Task: estimate the r2SCAN+rVV10 result for hcp Fe (space group P63/mmc).
Answer: V/N 9.8 Å^3/atom
Experimentally, Fe (Im-3m) has a volume of 11.76 Å³/atom (298 K, diffraction).

Q: What does DFT-PBEsol give for Cs2AgRhH6 (space group P-3m1)?
A: The V/N is 17.5 Å^3/atom.

Q: What does DFT-HSE06 give for calcium selenogallate (space group P-42m)?
A: The V/N is 29.2 Å^3/atom.
In experiments on CaGa2Se4 (Fddd), the volume is 25.00 Å³/atom (diffraction).

Task: estimate the N12 result for Lu2ScCo3C6 (space group C2).
Answer: V/N 10.7 Å^3/atom

Task: estimate the DFT-PBEsol result for ScHfZr3 (space group Cm) ((001) biaxial strain, ε = +0.8%).
Answer: V/N 22.3 Å^3/atom

Q: What does DFT-PBEsol give for HfZrN2O (space group I4mm) (+0.5% strain applied along the [110] axis)?
A: The V/N is 17.4 Å^3/atom.

Task: estimate the BLYP result for CaLuSeS (space group R3m).
Answer: V/N 23.6 Å^3/atom

Q: What does r2SCAN+D3(BJ) give for Ti2GeAsTe2 (space group P-4m2)?
A: The V/N is 21.2 Å^3/atom.